Simulation summary

## alpha-PbO2-type SnO2 (space group Pbcn)
HSEsol results
theoretical direct band gap: 2.922 eV
measured: SnO2 (Pbcn): band gap 3.74 eV (film, optical transmission)

## BiAgF4 (space group R-3m), lattice fixed to that of NaBiF4
r2SCAN+D3(BJ) results
theoretical direct band gap: 2.791 eV

## Ge3S4Se2 (space group P-3m1)
r2SCAN results
remark: doubtful: the gap is so narrow that the bands may be crossed or inverted
theoretical direct band gap: 0.665 eV

## SnK5As3 (space group P2_1/c), (001) biaxial strain, ε = +0.5%
mBJ results
theoretical direct band gap: 1.803 eV

## Cd6S3Se2Te (space group Cm), under uniaxial strain of -1.5% in the [001] direction
HSE06@PBE results
theoretical direct band gap: 1.335 eV

## zinc-blende gallium arsenide
GW (G₀W₀@PBE) results
theoretical direct band gap: 0.998 eV
measured: band gap 1.43 eV (zincblende)

## Al5GaN6 (space group P31m), (11-20) biaxial strain, ε = +2%
HSE06@PBE results
theoretical direct band gap: 4.652 eV

## CoCO3 (space group R-3c), +3% uniaxial strain along [0001]
HSE06 results
theoretical direct band gap: 4.842 eV
largest atomic spin magnetic moment: 2.751 μ_B

## SnCdGe2O7 (space group C2), (001) biaxial strain, ε = -2.4%
GW (G₀W₀@PBEsol) results
theoretical direct band gap: 4.051 eV

## GaBO2S (space group Ima2), +2.4% shear strain between [010] and [001]
HSE06@PBE results
theoretical direct band gap: 3.397 eV

## ordered Ba0.5Sr0.5ZrO3 (space group Pmm2), under uniaxial strain of +3% in the [001] direction
LDA results
theoretical direct band gap: 3.682 eV

## LaAlO3 (lanthanum aluminate) (space group P3m1)
PW91 results
theoretical direct band gap: 2.524 eV
measured: LaAlO3 (perovskite, R-3c): band gap 5.6 eV

## Cd3Zn2S5 (space group R3m), +2% uniaxial strain along [11-20], other dimensions held
LDA results
theoretical direct band gap: 0.812 eV

## Hf2ZrS4Se2 (space group P3m1), (0001) biaxial strain, ε = -0.5%
PBE0 results
theoretical direct band gap: 2.702 eV

## rock-salt tin monosulfide, lattice fixed to that of SnSe
HSE06 results
theoretical direct band gap: 0.280 eV
measured: unstrained SnS (α, orthorhombic): smallest direct gap 1.3 eV

## NbLaBa2O6 (space group C2/m), under uniaxial strain of +3% in the [001] direction
r2SCAN results
theoretical direct band gap: 3.553 eV